Simulation summary

A neutral In vacancy in In (Fm-3m) (27-atom simulation cell, with respect to the elemental phases) was studied in PBE, where its formation energy E_f equals 0.41 eV. When In (I4/mmm) is measured, the vacancy formation energy is 0.45 eV.
wurtzite ZnTe(11-20) surface (P63mc) (film 8.6 angstroms in thickness) was studied in PBEsol, where its mean distance to the closest neighbouring atom equals 2.580 Å, its slab thickness between the outermost nuclei equals 6.806 Å and its min. internuclear distance equals 2.560 Å.
ordered Mg1.5Zn0.5In(010) surface (P-62m) (film 19.9 angstroms in thickness) was studied in PBE, where its mean distance to the closest neighbouring atom equals 3.002 Å, its slab thickness between the outermost nuclei equals 18.22 Å and its min. internuclear distance equals 2.914 Å.
Within PBEsol, a neutral Ga vacancy (site 3 of 3) in In4Ga3AlN8 (Cm) (32-atom cell) (remark: doubtful: the moment doesn't fit the electron count, so bands are partly filled on this k-mesh) is found to have a total spin magnetic moment of the cell of 2.814 μ_B and a max. atomic spin moment m_s of 0.516 μ_B.
Within LDA, a (001)-cut slab of LiZn (~7 Å thick, outermost Li replaced by Mg) (remark: doubtful) is found to have a D(E) averaged from about 0.2 eV below to about 0.2 eV above E_F of 0.314 states/eV per atom.
Within PET-MAD-S 1.6 (machine-learned potential), Nb2BP (P63/mmc) is found to have a G_Hill of 132.3 GPa, an E_Hill of 322.8 GPa, a C11 of 321.2 GPa, a C12 of 96.12 GPa, a C13 of 134.4 GPa and a C33 of 364.2 GPa.
Neutral Zn on the Cd site (site 3 of 3) in MgCd3Zn2O6 (P3m1) (48-atom supercell) was studied in HSEsol, where its theoretical maximum bandgap in the neighbourhood of the Fermi energy equals 1.454 eV and its theoretical energy of the lowest unoccupied state relative to the highest occupied state equals 1.454 eV.
Within LDA, a Hf atom occupying a Zr lattice site in ZrCl3 (P63/mcm) (25% Hf doping, +1.6% biaxial strain in the (0001) plane) (remark: doubtful) is found to have a D(E) averaged from about 0.4 eV below to about 0.4 eV above E_F of 0.706 states/eV per atom.
ordered Ge0.5Si0.5O2(010) surface (Cmmm) (film 6.1 angstroms in thickness) was studied in PBE+D3 (remark: doubtful: it includes the strain energy of another functional's geometry), where its surface energy per unit area equals 0.99 J m-2.
FeCoPt2 (Pmmm) was studied in PBEsol, where its bulk elastic modulus equals 239 GPa.
Within r²SCAN+D4, a 2D form of BiSbSeTe2 (C2/m) (1-layer slab) is found to have an ionization potential (IP) of 5.30 eV.
Within PBEsol, a (001) film of Au4Ag (about 7 Å thick ({110} on the underlying cubic axes), with Pt for the outermost Au) is found to have a D(E) averaged from about 0.2 eV below to about 0.2 eV above E_F of 0.689 states/eV per atom.
Within PBEsol, a neutral Ti vacancy (site 1 of 2) in BaSrTi2O6 (P4mm) (30-atom supercell) is found to have an average outward movement of the atoms coordinating the defect site of 0.134 Å and a maximum host-atom displacement of 0.294 Å.
half-Heusler ZrPdSn(110) surface (film 6.7 angstroms in thickness) was studied in PBEsol, where its surface energy per unit area equals 1.90 J m-2.
Within revPBE+D3(BJ), a C atom occupying a N lattice site (next to 6 Al) in ordered Al0.75In0.25N (Pm-3m) (x_C = 12.5%) (remark: doubtful: the moment doesn't fit the electron count, so bands are partly filled on this k-mesh) is found to have a total spin magnetic moment of the cell of 0.701 μ_B and a max. atomic spin moment m_s of 0.159 μ_B.
Within PBE0@PBE, ordered Sn0.5Si0.5O2(010) surface (Cmmm) (film 13.0 angstroms in thickness) is found to have an ionization potential (IP) of 9.01 eV.
Within PBE, a neutral C interstitial in NbC (F-43m) (32-atom cell) is found to have a maximum host-atom displacement of 0.301 Å.
RuPd2NiGe2 (P-4m2) was studied in r2SCAN, where its D(E) averaged from about 0.2 eV below to about 0.2 eV above E_F equals 0.712 states/eV per atom.
A sheet of Sb2Te3 (R-3m) (1 layer) was studied in MACE-MPA-0+D3(BJ) (machine-learned potential), where its ΔH_f equals -0.04 eV per atom.
Within PBE, Si2CGe (P63mc) is found to have a lattice parameter along the a axis of 3.465 Å and a c lattice constant of 11.89 Å.
The (10-10) surface of Pb4S3Se (R-3m) (6.2 Å film) was studied in PBE, where its theoretical lowest direct band-gap energy E_dir equals 0.356 eV.
Within PW91, WSSe (P-3m1) is found to have a theoretical lowest direct band-gap energy E_dir of 1.754 eV. Experiment gives WSSe (alloy, P63/mmc) an optical gap of 1.77 eV (1 layer, micro-photoluminescence peak).
HfRe2(10-10) surface (P63/mmc) (film 4.5 angstroms in thickness) was studied in PBEsol, where its surface energy per unit area equals 3.29 J m-2.
TiNiGe(100) surface (Pnma) (film 12.2 angstroms in thickness) was studied in PET-OMat-S (machine-learned potential), where its surface energy per unit area equals 1.97 J m-2.